{"formula": "anyuiite (AuPb2)", "experiment": "volume 25.13 Å³/atom (diffraction)", "xc": "DFT-r2SCAN", "mean atomic volume [Å³ per atom]": 26.2}